AgGaOS (P3m1) was studied in GGA-PBE (remark: doubtful), where its avg. Fermi velocity v_F equals 2.612 10⁵ m/s.
intermetallic CoPd (Pm-3m) (on the lattice of CoFe) was studied in GGA-PBE, where its average DOS within approximately ±0.2 eV of the Fermi level equals 1.464 states/eV per atom, its DOS spin polarization near E_F equals -77.68 % and its largest local magnetic moment (spin contribution) equals 1.839 μB. When unstrained Co0.5Pd0.5 (alloy, Fm-3m) is measured, the ordered moment is 1.97 μB (for Co, magnetic diffuse neutron scattering).
Within PET-OMat-S (machine-learned potential), D022 Mn3Ga is found to have a ΔE_f of -0.08 eV per atom.
Within optB88-vdW, potassium cobalt iodide (K2CoI4) (P2_1/m) (+1.6% biaxial strain in the (001) plane, other dimensions held) is found to have a computed energy gap of 0.61 eV.
Within GGA-PBE, nickel sulfide (NiS) (Fm-3m) is found to have a volume per atom of 13.3 A^3/atom. Measurements on NiS (R3m) find a volume of 13.96 Å³/atom (diffraction).
Within MACE-MPA-0 (machine-learned potential), NaBiTeSe (P3m1) (P3m1 order with 17% unlike pairs) is found to have a ΔE_f of -0.48 eV per atom.
A two-dimensional crystal of ordered Sb2Se2.5S0.5 (+0.8% uniaxial strain in its plane, at right angles to a shortest lattice vector) was studied in GGA-PBEsol, where its electron effective mass equals 0.25 m₀.
fcc Ni was studied in r2SCAN meta-GGA, where its magnetic moment equals 0.73 μB/atom. Experimentally, Ni (Fm-3m) has a saturation moment per atom of 0.6 μB (fcc).